Simulation summary

Formula, Symmetry, System, Theory, Remark, Calculated band gap [eV], experiment
Ta3N5, Cmcm, "+3% uniaxial strain along [001], other dimensions held", HSE12s, -, 2.2, -
Ag2Te2O7, Imma, "+1.5% biaxial strain in the (001) plane, other dimensions held", DFT-r2SCAN, -, 0.0, -
rutile SnO2, P42/mnm, -0.75% biaxial strain in the (100) plane, DFT-PBEsol, -, 1.0, "unstrained SnO2 (rutile, P42/mnm): band gap 3.6 eV (direct, low temperature)"
GeO₂Sc₂, I4/mmm, -, BLYP, -, 0.0, -
Mg₃STe₄Zn₂, R3m, -, DFT-r2SCAN, -, 1.2, -
ClO₃RbRe, P2₁/m, -, PBEsol+SOC, -, 0.0, -
CrSb₂Zr₆, P6̄2m, -1.5% uniaxial strain along [1-100], HISS, -, 0.0, -
HfLiNi₄, F4̄3m, -, DFT (LDA), -, 0.0, -
MgHf2Pt4Zn, R-3m, "+2.4% uniaxial strain along [0001], other dimensions held", OFR2, -, 0.0, -
indium monosulfide (InS), Pnnm, "+3% uniaxial strain along [100], other dimensions held", DFT-HSE06, -, 2.7, "unstrained InS (β, orthorhombic, Pnnm): band gap 2.07 eV (indirect)"
Mo₄NbW₂, C2/m, at 12 GPa, DFT (LDA), -, 0.0, -
rock-salt vanadium mononitride, Fm3̄m, at 8 GPa, DFT (LDA), -, 0.0, "VN (NaCl type, Fm-3m) at ambient pressure: band gap 0 eV (a metal, no gap)"
AsNa₂O₄Y, P2/m, -, DFT-PBEsol, -, 1.4, -
Fe4Co4SiGe3, Cm, -, DFT-PBEsol, -, 0.0, -
SSe₂Te₂Zn₅, P1, P1 order with 39% unlike pairs, DFT-HSE06, -, 2.0, -
AsBGaP, R3m, +1.2% biaxial strain in the (0001) plane, evGW0@r²SCAN, -, 1.6, -
RhAg2Cu2Al5, Cm, -, MGGAC, -, 0.0, -
Ni₃Pd₃Pt₂, Pmmm, -, DFT-PBEsol, -, 0.0, -
Al₂As₂In₃P₃, R3m, at 4 GPa, DFT-r2SCAN, -, 1.2, -
B₄MgSi, P6/mmm, on the lattice of MgAlB4, DFT-r2SCAN, -, 0.0, -
Co₃Si, Pm3̄m, no spin, DFT-HSE06, -, 0.0, "Co3Si (phase not stated): band gap 0 eV (metallic, no gap)"
C₆H₃Cl₃, C2/c, at 1 GPa, HSEsol, -, 4.5, -
Ag₂CdGeSTe₃, P1, P1 order with 67% unlike pairs, DFT (LDA), doubtful: the gap is so narrow that the bands may be crossed or inverted, 0.1, -
epsilon-InSe, P-6m2, -, evGW0@r²SCAN, -, 1.5, "band gap 1.31 eV (4 K, near-band-edge photoluminescence peak)"